[LDA (VWN)] SrLi2GeS4 (I-42m), under +0.8% of biaxial strain in the (001) plane: calculated largest E_g near the Fermi energy = 1.863 eV, calculated E_gap (HOMO-LUMO) = 1.863 eV [expt.: unstrained SrLi2GeS4 (I-42m): optical gap = 3.75 eV (at an unstated temperature, from the absorption edge)]
[DFT (LDA)] HfZrSnSe6 (Cm), sheet, 1 layer: calculated E_g (direct) = 0.843 eV
[DFT-PBEsol] YSc3Al2N6 (Pmm2): formation enthalpy = -1.7 eV per atom
[LDA (VWN)+SOC] PtTe (R-3m): DOS near E_F (about ±0.2 eV) = 0.488 states/eV per atom, average Fermi velocity = 7.667 10⁵ m/s
[rSCAN] In2CdSe2S2 (C2) (remark: doubtful: it includes the strain energy of another functional's geometry): CdIn2Se4–CdIn2S4 mixing energy (I-4 endmembers as reference) = 2.767 meV/atom
[DFT-PBEsol] HfZrO4 (P21): unit-cell parameter a = 5.034 angstrom, b lattice parameter = 5.055 angstrom, cell parameter along the c axis = 5.240 angstrom, theoretical density = 8.311 g/cm³, mean nearest-neighbor separation = 2.064 angstrom, angle β between the conventional lattice vectors a and c = 90.02 °
[PBE+D4] In4TeSSe2 (Cm) (remark: doubtful: the gap is so narrow that the bands may be inverted): CBM effective mass = 0.06 m₀
[DFT-PBEsol] Nb2HfCN2 (Imm2), (010) facet, 4.4 Å film: mean nearest-neighbor separation = 2.157 angstrom, vertical distance between the film's topmost and bottommost nuclei = 2.559 angstrom, closest atom–atom distance = 2.105 angstrom
[DFT-r2SCAN] indium (I4/mmm), (100) facet, 7.7 Å film: calculated band-gap energy = 0.0 eV [expt.: bulk In (I4/mmm): band gap = 0 eV (a metal, no gap)]
[DFT (LDA)] ordered In0.25Ga0.25Al0.5As0.5Sb0.5 (Pm): bulk modulus = 58 GPa
[DFT-PBEsol] FeNiB2 (Amm2), neutral B vacancy (site 2 of 2), 24-atom cell, from the pure elements: E_form = 1.0 eV
[DFT (LDA)] Zr2HfCN2 (P3m1): DOS near E_F (about ±0.4 eV) = 0.287 states/eV per atom